{"compound": "Ti₄CoCu₈Al₃", "space_group": "P4/mmm", "system": "+1.6% biaxial strain in the (001) plane", "method": "DFT (PBEsol)", "a [Å]": 2.920, "cell parameter along the c axis [Å]": 24.80, "ρ_calc [g/cm^3]": 6.594, "average nearest-neighbor distance [Å]": 2.545, "distance from titanium to the closest atom in its first coordination shell [Å]": 2.607, "longest Ti–X distance (X = first-shell neighbor) [Å]": 3.172}
{"compound": "BaPd₂S₄", "space_group": "P2₁/m", "system": "+0.8% biaxial strain in the (001) plane", "method": "r2SCAN meta-GGA", "a [Å]": 6.805, "unit-cell edge length b [Å]": 6.871, "cell parameter along the c axis [Å]": 7.191, "ρ_calc [g/cm^3]": 5.028, "average nearest-neighbor distance [Å]": 2.383, "distance from palladium to the closest atom in its first coordination shell [Å]": 2.334}
{"compound": "HfTaW2C4", "space_group": "C2/m", "system": "-0.8% biaxial strain in the (001) plane", "method": "r2SCAN meta-GGA", "a [Å]": 10.32, "unit-cell edge length b [Å]": 3.113, "cell parameter along the c axis [Å]": 5.517, "ρ_calc [g/cm^3]": 14.73, "average nearest-neighbor distance [Å]": 2.178, "distance from tungsten to the closest atom in its first coordination shell [Å]": 2.151}
{"compound": "Hg2Zn2S3Te", "space_group": "R3m", "system": "+0.5% biaxial strain in the (11-20) plane", "method": "r2SCAN meta-GGA", "a [Å]": 4.093, "cell parameter along the c axis [Å]": 41.31, "ρ_calc [g/cm^3]": 6.315, "average nearest-neighbor distance [Å]": 2.448, "distance from zinc to the closest atom in its first coordination shell [Å]": 2.317, "longest Zn–X distance (X = first-shell neighbor) [Å]": 2.462}
{"compound": "Hf₂Pt₂Co₂ZnGa", "space_group": "P4̄m2", "system": "+1.5% uniaxial strain along [110]", "method": "DFT (PBEsol)", "a [Å]": 4.392, "cell parameter along the c axis [Å]": 6.098, "ρ_calc [g/cm^3]": 14.12, "average nearest-neighbor distance [Å]": 2.670, "distance from hafnium to the closest atom in its first coordination shell [Å]": 2.666, "longest Hf–X distance (X = first-shell neighbor) [Å]": 2.680}
{"compound": "TiSSe", "space_group": "I212121", "system": "+2% uniaxial strain along [010]", "method": "DFT (PBEsol)", "a [Å]": 5.480, "unit-cell edge length b [Å]": 5.614, "cell parameter along the c axis [Å]": 10.09, "ρ_calc [g/cm^3]": 3.401, "average nearest-neighbor distance [Å]": 2.303, "distance from titanium to the closest atom in its first coordination shell [Å]": 2.261}
{"compound": "Fe₆In₂SnSb", "space_group": "P6̄m2", "system": "spins ferromagnetic", "method": "r2SCAN meta-GGA", "a [Å]": 4.327, "cell parameter along the c axis [Å]": 10.52, "ρ_calc [g/cm^3]": 7.838, "average nearest-neighbor distance [Å]": 2.483}
{"compound": "Sr₃SnTe₄", "space_group": "Pmm2", "system": "+2% uniaxial strain along [001]", "method": "HSE06 hybrid DFT", "a [Å]": 4.623, "unit-cell edge length b [Å]": 13.28, "cell parameter along the c axis [Å]": 4.819, "ρ_calc [g/cm^3]": 5.007, "average nearest-neighbor distance [Å]": 3.241, "distance from tin to the closest atom in its first coordination shell [Å]": 3.057}
{"compound": "Pd₂AuBi₄", "space_group": "R3̄m", "system": "at 2 GPa", "method": "r2SCAN meta-GGA", "a [Å]": 4.571, "cell parameter along the c axis [Å]": 28.52, "ρ_calc [g/cm^3]": 12.03, "average nearest-neighbor distance [Å]": 2.835, "distance from palladium to the closest atom in its first coordination shell [Å]": 2.770, "longest Pd–X distance (X = first-shell neighbor) [Å]": 3.009}
{"compound": "Ba₂PbGe₂O₇", "space_group": "I4/mmm", "system": "at 10 GPa", "method": "r2SCAN meta-GGA", "a [Å]": 3.848, "cell parameter along the c axis [Å]": 20.31, "ρ_calc [g/cm^3]": 8.163, "average nearest-neighbor distance [Å]": 2.087, "mean distance d_avg of the 6 nearest atoms from the Ge site [Å]": 1.907}
{"compound": "Zr2NiGeSi", "space_group": "C2/m", "system": "-1.2% biaxial strain in the (001) plane", "method": "r2SCAN meta-GGA", "a [Å]": 9.765, "unit-cell edge length b [Å]": 3.860, "cell parameter along the c axis [Å]": 9.673, "ρ_calc [g/cm^3]": 7.026, "average nearest-neighbor distance [Å]": 2.480, "distance from nickel to the closest atom in its first coordination shell [Å]": 2.252}
{"compound": "WTi₂S₂Se₄", "space_group": "P3m1", "system": "-1% biaxial strain in the (0001) plane", "method": "r2SCAN+D3(BJ)", "a [Å]": 3.321, "cell parameter along the c axis [Å]": 19.61, "ρ_calc [g/cm^3]": 5.847, "average nearest-neighbor distance [Å]": 2.496, "distance from tungsten to the closest atom in its first coordination shell [Å]": 2.442, "longest W–X distance (X = first-shell neighbor) [Å]": 2.442}
{"compound": "Y4Ag3Zn", "space_group": "P4/mmm", "method": "r2SCAN meta-GGA", "a [Å]": 3.608, "cell parameter along the c axis [Å]": 14.44, "ρ_calc [g/cm^3]": 6.579, "average nearest-neighbor distance [Å]": 3.118, "distance from yttrium to the closest atom in its first coordination shell [Å]": 3.089, "longest Y–X distance (X = first-shell neighbor) [Å]": 3.650}
{"compound": "BiSbOS₂", "space_group": "Cmc2₁", "method": "r2SCAN meta-GGA", "a [Å]": 3.819, "unit-cell edge length b [Å]": 16.52, "cell parameter along the c axis [Å]": 7.074, "ρ_calc [g/cm^3]": 6.114, "average nearest-neighbor distance [Å]": 2.386}
{"compound": "IrRh₂Co₂Ni₃", "space_group": "Fmmm", "method": "DFT (PBEsol)", "a [Å]": 7.082, "unit-cell edge length b [Å]": 7.284, "cell parameter along the c axis [Å]": 7.322, "ρ_calc [g/cm^3]": 12.17, "average nearest-neighbor distance [Å]": 2.540}
{"compound": "TaNb₆WC₄", "space_group": "P3m1", "system": "-0.5% biaxial strain in the (0001) plane", "method": "r2SCAN meta-GGA", "a [Å]": 3.106, "cell parameter along the c axis [Å]": 19.76, "ρ_calc [g/cm^3]": 9.760, "average nearest-neighbor distance [Å]": 2.177, "distance from tungsten to the closest atom in its first coordination shell [Å]": 2.131, "longest W–X distance (X = first-shell neighbor) [Å]": 2.131}
{"compound": "CrMnPt₆", "space_group": "P4/mmm", "system": "-2% biaxial strain in the (110) plane", "method": "r2SCAN meta-GGA", "a [Å]": 3.915, "cell parameter along the c axis [Å]": 7.644, "ρ_calc [g/cm^3]": 18.12, "average nearest-neighbor distance [Å]": 2.709, "distance from platinum to the closest atom in its first coordination shell [Å]": 2.709, "longest Pt–X distance (X = first-shell neighbor) [Å]": 2.826}
{"compound": "LaRhPdSbAs", "space_group": "P4/nmm", "system": "-1.5% biaxial strain in the (001) plane", "method": "r2SCAN meta-GGA", "a [Å]": 4.454, "cell parameter along the c axis [Å]": 10.28, "ρ_calc [g/cm^3]": 8.873, "average nearest-neighbor distance [Å]": 2.696, "distance from arsenic to the closest atom in its first coordination shell [Å]": 2.455, "longest As–X distance (X = first-shell neighbor) [Å]": 2.455}
{"compound": "Pu2O2S", "space_group": "P-3m1", "method": "DFT (PBEsol)", "a [Å]": 3.811, "cell parameter along the c axis [Å]": 6.544, "ρ_calc [g/cm^3]": 11.14, "average nearest-neighbor distance [Å]": 2.400, "measured": "a = 3.926, c = 6.769 Å (Ce2O3 type), density 9.95 g/cm³ (X-ray)"}
{"compound": "ordered Sr₀.₅Ca₀.₅Mg₂Al₂N₄", "space_group": "P1", "system": "+1.5% biaxial strain in the (001) plane", "method": "HSE06 hybrid DFT", "a [Å]": 6.072, "unit-cell edge length b [Å]": 6.083, "cell parameter along the c axis [Å]": 6.542, "ρ_calc [g/cm^3]": 3.320, "average nearest-neighbor distance [Å]": 2.011, "distance from strontium to the closest atom in its first coordination shell [Å]": 2.663}
{"compound": "HfPdMn", "space_group": "I4mm", "method": "DFT (PBEsol)", "a [Å]": 3.237, "cell parameter along the c axis [Å]": 9.193, "ρ_calc [g/cm^3]": 11.72, "average nearest-neighbor distance [Å]": 2.737}
{"compound": "WMo₂S₂Se₂Te₂", "space_group": "P3m1", "system": "P3m1 order with 0% unlike pairs", "method": "r2SCAN+rVV10", "a [Å]": 3.324, "cell parameter along the c axis [Å]": 20.58, "ρ_calc [g/cm^3]": 7.190, "average nearest-neighbor distance [Å]": 2.554}
{"compound": "CdCr₂SnO₆", "space_group": "R3", "method": "DFT (PBEsol)", "a [Å]": 5.246, "cell parameter along the c axis [Å]": 13.72, "ρ_calc [g/cm^3]": 6.567, "average nearest-neighbor distance [Å]": 1.993}
{"compound": "YHf₂Al₄", "space_group": "I4/mmm", "system": "-0.8% biaxial strain in the (001) plane", "method": "r2SCAN meta-GGA", "a [Å]": 6.933, "cell parameter along the c axis [Å]": 5.784, "ρ_calc [g/cm^3]": 6.615, "average nearest-neighbor distance [Å]": 2.785, "distance from yttrium to the closest atom in its first coordination shell [Å]": 3.012, "longest Y–X distance (X = first-shell neighbor) [Å]": 3.012}
{"compound": "AgIn2AsS2", "space_group": "I-4m2", "method": "r2SCAN meta-GGA", "a [Å]": 4.172, "cell parameter along the c axis [Å]": 17.85, "ρ_calc [g/cm^3]": 5.096, "average nearest-neighbor distance [Å]": 2.542}
{"compound": "wurtz-kesterite CZSiS", "system": "-1.5% biaxial strain in the (001) plane", "method": "HSE06 hybrid DFT", "a [Å]": 6.050, "unit-cell edge length b [Å]": 6.311, "cell parameter along the c axis [Å]": 9.662, "ρ_calc [g/cm^3]": 4.023, "average nearest-neighbor distance [Å]": 2.193, "distance from sulfur to the closest atom in its first coordination shell [Å]": 2.125, "measured": "Cu2ZnSiS4 (Pc): a = 6.134 Å (synchrotron powder X-ray diffraction, on the paper's own axes); unstrained Cu2ZnSiS4 (β, orthorhombic): density 3.981 g/cm³ (180 K, X-ray density)"}
{"compound": "InGaNSb", "space_group": "P3m1", "system": "at 6 GPa", "method": "r2SCAN meta-GGA", "a [Å]": 3.275, "cell parameter along the c axis [Å]": 16.16, "ρ_calc [g/cm^3]": 7.091, "average nearest-neighbor distance [Å]": 2.302, "distance from gallium to the closest atom in its first coordination shell [Å]": 1.892, "longest Ga–X distance (X = first-shell neighbor) [Å]": 1.994}
{"compound": "In₄NAs₃", "space_group": "Pmm2", "system": "+0.75% biaxial strain in the (001) plane", "method": "r2SCAN meta-GGA", "a [Å]": 4.146, "unit-cell edge length b [Å]": 8.389, "cell parameter along the c axis [Å]": 5.705, "ρ_calc [g/cm^3]": 5.842, "average nearest-neighbor distance [Å]": 2.417, "distance from indium to the closest atom in its first coordination shell [Å]": 2.202}
{"compound": "calcium ferrite-type CaAl₂O₄", "system": "at 8 GPa", "method": "r2SCAN meta-GGA", "a [Å]": 8.796, "unit-cell edge length b [Å]": 2.836, "cell parameter along the c axis [Å]": 10.20, "ρ_calc [g/cm^3]": 4.124, "average nearest-neighbor distance [Å]": 1.952, "distance from oxygen to the closest atom in its first coordination shell [Å]": 1.872, "measured": "CaAl2O4 (P21/c) at ambient pressure: density 2.981 g/cm³ (298 K); CaAl2O4 (Pnma): a = 8.92, b = 2.871, c = 10.316 Å (powder, X-ray diffraction, on the paper's own axes)"}
{"compound": "Ga2Al5P4Bi3", "space_group": "R3m", "method": "r2SCAN meta-GGA", "a [Å]": 4.122, "cell parameter along the c axis [Å]": 71.34, "ρ_calc [g/cm^3]": 4.865, "average nearest-neighbor distance [Å]": 2.461}
{"compound": "NiAu₂", "space_group": "Cmmm", "method": "r2SCAN meta-GGA", "remark": "doubtful: two programs disagree under PBEsol", "a [Å]": 4.091, "unit-cell edge length b [Å]": 12.18}
{"compound": "RuNiAl₂", "space_group": "P4/mmm", "method": "r2SCAN meta-GGA", "a [Å]": 4.074, "cell parameter along the c axis [Å]": 3.011, "ρ_calc [g/cm^3]": 7.102, "average nearest-neighbor distance [Å]": 2.533, "distance from nickel to the closest atom in its first coordination shell [Å]": 2.533, "longest Ni–X distance (X = first-shell neighbor) [Å]": 2.533}